crystal	space group	system	theory	remark	result	experimental value
GaAl2	P-3m1	+1.2% biaxial strain in the (0001) plane	DFT (PBEsol)	doubtful	lattice constant c 6.918 Å; shortest distance from Ga to its first shell of neighbours 2.861 Å; longest distance from Ga to its first shell of neighbours 2.898 Å; strain normal to the (0001) plane -1.681 %	-
bismuth iron oxide (BiFeO$_{3}$)	R3c	-1% biaxial strain in the (10-10) plane	DFT-LDA	-	volume 11 Å³/atom	unstrained BiFeO3 (R3c): volume = 12.48 Å³/atom (diffraction)